Ba3Co(CN)3 (P63/m): theory against experiment

Highest zone-center phonon (calculated without LO-TO splitting). Calculations give 1755 cm⁻¹ with DFT (r2SCAN). Experiment gives 1696 cm⁻¹ (Raman).